Computed values

[r2SCAN+D4] BSe (R3̄m): bulk modulus = 49 GPa
[DFT-r2SCAN] FNZr (R3̄m): energy of formation = -2.80 eV per atom
[DFT-r2SCAN] gamma-phase Ni₂Zn₁₁: volume = 13.2 Å³ per atom [lab value: volume 13.65 Å³/atom (diffraction)]
[DFT-r2SCAN] Ag₃ScCl₆ (silver scandium chloride) (R3̄): depth of the self-trapped hole's level = 1.53 eV, hole self-trapping energy = 0.611 eV
[DFT-PBEsol] Sc₃Bi₂S (scandium bismuth sulfide) (Immm), (103) slab: surface energy = 0.50 J/m²
[r2SCAN+U] Mo₁₅O₄₈PoY₁₆ (P1̄): shear modulus = 70 GPa, Young's modulus = 185 GPa
[DFT-r2SCAN] Y-Hg-Tl compound Y₂HgTl (Fm3̄m): density = 9.24 g/cm³, energy above competing phases = 8 meV/atom, cohesive energy = 3.23 eV/atom, states at Fermi level = 0.75 per eV per atom
[r2SCAN+rVV10] (110)-oriented ordered Sn₀.₇₅Ge₀.₂₅ surface (P4̄m2): ionization potential = 4.70 eV
[the study of a defect (r2SCAN+rVV10, against HSE06's band edges)] Cu₂HgSe₂SiTe₂ (C2), interstitial Co atom: defect's formation energy in mid-gap, under the growth that favours it = 2.21 eV, interstitial's formation energy in mid-gap, from its element = 1.52 eV
[G₀W₀@r2SCAN] chalcopyrite MgP₂Si, start: r²SCAN: least direct gap by G0W0 from r2SCAN = 2.31 eV, excess of the least direct gap over the band gap by G0W0 from r2SCAN = 0.00 eV [lab value: band gap 2.34 eV (chalcopyrite, UV-vis-NIR transmittance)]
[DFT-r2SCAN] TbAgIn2 (Cmcm) (remark: 4f moments left out): net moment = 0.00 μB per atom
[DFT-r2SCAN] Pd4Au3Zn (I4/mmm), (114) surface: adsorption energy of whole H2S in r2SCAN = -0.79 eV
[the study of a defect (r2SCAN, against HSE06's band edges, with one trapped carrier's self-interaction removed)] ordered GaAs₀.₇₅P₀.₂₅ (P4̄3m), Cu dopant on a Ga site: defect's formation energy in mid-gap, under the growth that favours it = 0.70 eV
[DFT-r2SCAN] α-cristobalite GeO2 (P41212): electronic permittivity by r2SCAN = 2.78 [lab value: GeO2 (P42/mnm): electronic permittivity 4.1 (in the basal plane)]
[r2SCAN+rVV10] Ni₆SeSnTe (I4mm) (remark: the magnetic order is undecided): largest atomic moment = 0.23 μB, magnetisation = 0.02 T, size of the spin polarisation at Fermi level = 18 %, lead of parallel spins over the best other order = 0.0 meV per magnetic atom
[DFT-r2SCAN] CaIrGe3 (I4mm), (001) surface, slab: large: adsorption energy of H by r2SCAN = -0.657 eV
[DFT-r2SCAN] SrCaSi₃ (strontium calcium silicide) (Cmcm), (111) slab: surface energy = 0.62 J/m²
[DFT-r2SCAN] (111)-oriented L12 Pd₃Sn surface (Pm3̄m) (remark: on (111), nearest to Pd and Sn): barrier to splitting gaseous H2O in r2SCAN = 0.87 eV, barrier to splitting adsorbed H2O in r2SCAN = 1.17 eV, transition-state energy for splitting H2O in r2SCAN = 0.87 eV, energy of H2O's fragments side by side in r2SCAN = 0.00 eV
[DFT-r2SCAN] (401̄)-oriented GeSc₂Te₄ surface (C2/m): surface energy = 0.23 J/m²
[DFT-r2SCAN] Li-Au-Al compound LiAuAl (P6̄m2): shear modulus = 22 GPa, Young's modulus = 59 GPa
[the study of a defect (r2SCAN, against HSE06's band edges)] Ag₃Ge₃P₆Sn₂ (I4̄3m), interstitial S atom: defect's formation energy in mid-gap, under the growth that favours it = 1.02 eV, interstitial's formation energy in mid-gap, from its element = 0.18 eV
[DFT-r2SCAN] GeIrSe (P2₁): energy of formation = -0.46 eV per atom
[DFT-r2SCAN] Cu3BS4 (I-42m), (102) surface: work function = 5.86 eV
[DFT-r2SCAN] Cs2CdFe(CN)6 (Fm-3m): electronic permittivity by r2SCAN = 2.81